Calculated properties

YP in Fm-3m by DFT-PBEsol (remark: without LO-TO splitting) → maximum zone-center phonon frequency (no LO-TO splitting) 256 cm^-1
Al4PN3 in P-43m by DFT-PBEsol (remark: without LO-TO splitting) → maximum zone-center phonon frequency (no LO-TO splitting) 566 cm^-1
ZnSiN2 in R3m by PET-MAD-S 1.6 (machine-learned potential) (remark: without LO-TO splitting) → maximum zone-center phonon frequency (no LO-TO splitting) 1013 cm^-1
Al4La in I4/mmm by revPBE (remark: without LO-TO splitting) → maximum zone-center phonon frequency (no LO-TO splitting) 367 cm^-1
AlB2-type ScB2 in P6/mmm, uniaxial [11-20] strain of -1% by DFT-PBEsol (remark: without LO-TO splitting) → maximum zone-center phonon frequency (no LO-TO splitting) 795 cm^-1
Al2Ag2Se3Te in C2 by PET-MAD-S 1.6+D3(BJ) (machine-learned potential) (remark: without LO-TO splitting) → maximum zone-center phonon frequency (no LO-TO splitting) 353 cm^-1
Hf2SrPbO6 in Pmm2 by MACE-MPA-0 (machine-learned potential) (remark: without LO-TO splitting) → maximum zone-center phonon frequency (no LO-TO splitting) 752 cm^-1
ZrGeTe in P4/nmm by DFT-PBE (remark: without LO-TO splitting) → maximum zone-center phonon frequency (no LO-TO splitting) 227 cm^-1
Al3P2As in P3m1, keeping the Ga3P2As lattice by DFT-PBEsol (remark: without LO-TO splitting) → maximum zone-center phonon frequency (no LO-TO splitting) 442 cm^-1
GaInSeTe in R3m, -3% (0001) biaxial strain by PBE+D3(BJ) (remark: without LO-TO splitting) → maximum zone-center phonon frequency (no LO-TO splitting) 260 cm^-1
Mg2CdSe3 in P-3m1 by DFT-PBE (remark: without LO-TO splitting) → maximum zone-center phonon frequency (no LO-TO splitting) 301 cm^-1
cubic BaTiO3 in Pm-3m, -2.4% biaxial strain in the (001) plane, other dimensions held by DFT-PBEsol (remark: without LO-TO splitting) → maximum zone-center phonon frequency (no LO-TO splitting) 518 cm^-1 [expt.: unstrained BaTiO3 (tetragonal perovskite, P4mm): highest zone-centre phonon = 520 cm⁻¹ (powder, 300 K, Raman spectroscopy)]
Hg3S2Se in P3m1 by SevenNet-l3i5 (machine-learned potential) (remark: without LO-TO splitting) → maximum zone-center phonon frequency (no LO-TO splitting) 258 cm^-1
Hf2ZrTi2N5 in R3m by PET-OMat-S (machine-learned potential) (remark: without LO-TO splitting) → maximum zone-center phonon frequency (no LO-TO splitting) 542 cm^-1
PbMoO5 in Amm2 by DFT-PBEsol (remark: without LO-TO splitting) → maximum zone-center phonon frequency (no LO-TO splitting) 906 cm^-1
In2PAs in P-4m2 by RPBE (remark: without LO-TO splitting) → maximum zone-center phonon frequency (no LO-TO splitting) 274 cm^-1